Calculated properties

Formula; Space group; Case; measured; Functional; Remark; Result
Fe5Mn (100) surface; C2/m; 6.8-Å-thick slab; -; SevenNet-0 (machine-learned potential); -; surface energy 1.60 J m⁻²
CdI2-type HfSe2; -; point defect H_i^×, supercell of 27 atoms; -; PBE+D3(BJ); -; greatest distance moved by any host atom 0.184 Å
Bi2MnTe4; -; freestanding sheet; -; DFT-PBE; -; E_vac − E_VBM 4.75 eV
ordered Hf0.5Zr0.5O2 (010) surface; P21/m; 7.1-Å-thick slab; -; PBE0@PBE; -; calculated band gap 6.13 eV
vacancy-ordered double perovskite Cs2TeI6 (111) surface; -; 13.4-Å-thick slab; -; PET-OMat-S (machine-learned potential); -; surface energy 0.02 J m⁻²
ordered W0.5Mo0.5Te2; Cm; -; -; hybrid DFT (HSE06); -; calculated band gap 1.31 eV
SnTiCaSrO6; Pmmm; -; -; MACE-MPA-0 (machine-learned potential); -; highest zone-center phonon frequency of the computed cell 780.7 cm⁻¹
gamma-CuTi (100) surface; P4/nmm; 10.9-Å-thick slab; -; DFT-PBE; -; E_vac − EF 3.55 eV
zinc-blende CdTe (110) surface; F-43m; 11.3-Å-thick slab; bulk CdTe (β, F-43m): band gap 1.44 eV (300 K); revPBE+D3; -; calculated band gap 1.55 eV
Ta2NiBa3O9; P-3m1; point defect Ta_i^×, supercell of 30 atoms; -; DFT-PBEsol; -; greatest distance moved by any host atom 2.310 Å
Pb2ZrTiO6; Amm2; (010) surface, 16.0 Å film; -; DFT (LDA); doubtful: it includes the strain energy of another functional's geometry; surface energy 1.00 J m⁻²
In6P5Sb; Pm; Hg substituting for In (site 6 of 6), 1 in 12; -; DFT-PBE; -; calculated HOMO-LUMO gap 0.000 eV
ordered Si0.75Ge0.25O2; Cmmm; point defect V_O^× (site 2 of 3), 24-site supercell, all Δμ = 0 relative to the elemental phases; -; DFT-PBE; -; ΔEf 4.52 eV
In3Li; Pm-3m; -; -; optB88-vdW; -; density of states within about 0.4 eV of the Fermi energy 0.398 states/eV per atom
ReMoS2Te2; Imm2; -; -; DFT-PBEsol; -; density of states within about 0.4 eV of the Fermi energy 0.391 states/eV per atom
hexagonal WSi2; P6222; Nb substituting for W, 1 in 9; -; DFT-PBEsol; -; energy of substitution -0.98 eV
In3GaTeSe3; P3m1; Si substituting for In (next to 1 In and 3 Se), 16.7% Si; -; r2SCAN+rVV10; -; calculated HOMO-LUMO gap 0.000 eV
rock-salt SiC; Fm-3m; -; SiC (24-layer polytype, R3m): volume 10.37 Å³/atom (diffraction); non-SCC DFTB (tight binding); -; V/N 11.4 Å³/atom
Cs2SiAs2; Ibam; point defect Sn_As, Sn doping level: 12.5%; -; DFT-PBE; -; "total spin moment ms of the cell 0.996 Bohr magnetons; maximum spin magnetic moment on a single atom 0.337 Bohr magnetons"
AlGa4InN6; Cm; -; -; DFT (r2SCAN); -; shortest nearest-neighbor distance 1.884 Å
SnCeSrBaO6; Pmmm; -; -; PBEsol+U; doubtful: it includes the strain energy of another functional's geometry; formation energy referenced to the P4/mmm phases of Ba2CeSnO6 and Sr2CeSnO6 0.698 meV/atom
WSTe; P63mc; sheet, 2 layers; -; vdW-DF-cx; doubtful; conduction band minimum below the vacuum level 3.17 eV
AlB3P2As2 (11-20) surface; R3m; 8.5-Å-thick slab; -; PET-OMAD-S (machine-learned potential); -; surface energy 1.14 J m⁻²
cubic ZnTe (110) surface; -; 19.3-Å-thick slab; ZnTe (zincblende, F-43m): electron affinity 3.53 eV (300 K); r2SCAN+D3(BJ); -; conduction band minimum below the vacuum level 3.23 eV
GeSiCSn; P3m1; -; -; DFT-PBE; -; V/N 19.0 Å³/atom
SrBaH3NSe6; P-62c; -; -; PET-MAD-S 1.6+D3(BJ) (machine-learned potential); -; V/N 22.6 Å³/atom
ordered Sc0.5In0.5N (100) surface; C2/m; 13.7-Å-thick slab; -; DFT-PBEsol; -; "mean nearest-neighbour distance 2.233 Å; film thickness t from the outermost nuclear positions 11.48 Å; shortest nearest-neighbor distance 2.135 Å"
ordered MoSSe0.5Te0.5; P3m1; point defect V_Mo^× (next to 3 S and 3 Se), 24-site supercell, all Δμ = 0 relative to the elemental phases; -; PBE+D3(BJ); -; ΔEf 5.70 eV
Sb2Te3 (010) surface; Immm; 6.3-Å-thick slab; -; PBE+D3(BJ); doubtful; density of states within about 0.2 eV of the Fermi energy 0.547 states/eV per atom
In2GaAs3; I-4m2; Se substituting for As (next to 2 Ga and 2 In), 1 in 15; -; DFT-PBEsol; -; "a-axis length 4.218 Å; c-axis length 17.97 Å; mean dopant–neighbour distance over the 4 closest atoms 2.666 Å; ΔV_atom/V_atom 1.164 %"
ordered SrZr0.5Ti0.5O3; P4/m; -; -; WC; -; calculated band gap 2.38 eV
ordered PtS0.5Se1.5; P3m1; point defect V_Se^× (site 2 of 3), supercell of 24 atoms; -; PBE+D3(BJ); -; "mean radial shift ⟨Δr⟩ of the defect's first neighbours (negative if inward) -0.002 Å; greatest distance moved by any host atom 0.055 Å"